{"formula": "Sc3InN4", "sg": "I4/mmm", "case": "at 4.5 GPa", "xc": "GW (G₀W₀@PBE)", "theoretical direct band gap [eV]": 1.717}
{"formula": "Rb₂KP", "sg": "No. 225", "xc": "AM05", "theoretical direct band gap [eV]": 0.906}
{"formula": "ThK₂GeSeS₃", "sg": "No. 6", "xc": "hybrid DFT (HSE06)", "theoretical direct band gap [eV]": 2.649}
{"formula": "Rb2KTeH", "sg": "P4/mmm", "case": "+1% uniaxial strain along [100]", "xc": "hybrid DFT (HSE06)", "theoretical direct band gap [eV]": 3.428}
{"formula": "Cd₂MgTe₃", "sg": "No. 36", "case": "uniaxial [001] strain of -0.75%", "xc": "DFT (PBEsol)", "theoretical direct band gap [eV]": 1.296}
{"formula": "Y₂O₂S", "sg": "No. 164", "case": "at the lattice parameters of Bi₂O₂S", "xc": "hybrid DFT (HSE06)", "theoretical direct band gap [eV]": 4.004}
{"formula": "fergusonite LuNbO4", "sg": "C2/c", "xc": "hybrid DFT (HSE06)", "theoretical direct band gap [eV]": 5.322}
{"formula": "InK₂CsCl₆", "sg": "No. 146", "xc": "hybrid DFT (HSE06)", "theoretical direct band gap [eV]": 5.379}
{"formula": "beta-cristobalite SiO₂", "sg": "No. 122", "case": "+1.2% shear, axes [110] and [001]", "xc": "r²SCANh", "theoretical direct band gap [eV]": 7.424, "experimental value": "unstrained SiO2 (P42/mnm): optical gap 8.75 eV (single crystal, 290 K, optical absorption threshold)"}
{"formula": "β-Ga₂O₃", "case": "uniaxial [010] strain of -1%", "xc": "LAK", "theoretical direct band gap [eV]": 3.395, "experimental value": "unstrained Ga2O3 (β, C2/m): smallest direct gap 4.9 eV (ARPES)"}
{"formula": "Ca₂SrBaAs₂O", "sg": "No. 107", "case": "at the lattice parameters of BaSrCa₂Sb₂O", "xc": "hybrid DFT (HSE06)", "theoretical direct band gap [eV]": 1.666}
{"formula": "GeSiC₂", "sg": "No. 187", "case": "at a pressure of 3 GPa", "xc": "r²SCAN+D3(BJ)", "theoretical direct band gap [eV]": 1.791}
{"formula": "famatinite Ga₃InAs₄", "case": "at a pressure of 3 GPa", "xc": "rVV10", "theoretical direct band gap [eV]": 0.193, "experimental value": "In0.25Ga0.75As (alloy, F-43m): band gap 1.18 eV (film, strained on GaAs, optical measurement)"}
{"formula": "Al₂PSb", "sg": "No. 31", "xc": "B1WC", "theoretical direct band gap [eV]": 1.289}
{"formula": "thortveitite-type In2Ge2O7", "sg": "C2/m", "xc": "r²SCAN0", "theoretical direct band gap [eV]": 5.011, "experimental value": "band gap 4.43 eV"}
{"formula": "Al₂ZnSiN₄", "sg": "No. 121", "case": "at the lattice parameters of ZnAl₂GeN₄", "xc": "hybrid DFT (HSE06)", "theoretical direct band gap [eV]": 4.787}